First-principles data

compound; symmetry; case; observed; theory; formation energy from the elements [eV/atom]
SrCa2ThS4; P63/mmc, no. 194; -; -; r²SCAN+rVV10; -2.3
K2Cr3S4; Cm, no. 8; -; -; r2SCAN; -1.1
KTlCoWO6; Imm2, no. 44; -; -; r²SCAN+U; -1.6
Hf5AlSn2; I4/mcm, no. 140; -; -; r2SCAN; -0.4
CrU2N3; Immm, no. 71; -; -; r2SCAN; -1.4
Tl2WCl6; P4/mnc; -; -; r²SCAN+U+rVV10; -1.2
KLi2CuS2; I4mm, no. 107; -; -; r²SCAN+rVV10; -1.1
chromium disilicide (CrSi2); Cccm, no. 66; without spin polarization; CrSi2 (P6222): formation enthalpy -23.1 kcal/mol (298 K); r2SCAN; -0.2
Li4Co3CrO8; P-3m1, no. 164; -; -; r²SCAN+U; -1.8
V2WMo6Zn; R-3m, no. 166; -; -; PBE; 0.0
rhombohedral perovskite potassium metaniobate; -; -; KNbO3 (orthorhombic perovskite, Amm2): formation enthalpy -1336 kJ/mol, or -2.769 eV/atom (powder, 298 K, oxide melt solution calorimetry with thermochemical cycle); PBEsol; -2.6
Cs3CoO3(O3); Ima2; -; -; r²SCAN+U; -1.1
LiMnF3; R3c, no. 161; -; -; PBE; -2.6
rock-salt VN; Fm-3m; -; formation enthalpy -218 kJ/mol (face centred cubic); r2SCAN; -1.2
NH4Se2Br3; C2, no. 5; -; -; r2SCAN; -0.4
LaRhPb2; Cmcm, no. 63; -; -; r2SCAN; -0.6
SbAs3Te6; Pm, no. 6; -; -; r²SCAN+D3; 0.0
mercury monobromide (HgBr); I4/mmm, no. 139; -; formation enthalpy -206.9 kJ/mol for Hg2Br2 (compiled standard thermodynamic table); r²SCAN+rVV10; -0.5
K2Mo4O11; Cc; -; -; r²SCAN+U; -2.0
Sr2TiTaO6; P-1, no. 2; -; -; r²SCAN+U; -3.4
Tl2TeBr6; Fm-3m, no. 225; -; -; r²SCAN+rVV10; -0.7
Ac4NiPdO8; Cmmm, no. 65; -; -; r²SCAN+U; -2.8
TaPdB; Cmcm, no. 63; -; -; r2SCAN; -0.7
VWC2; P63/mmc, no. 194; -; -; PBE; -0.3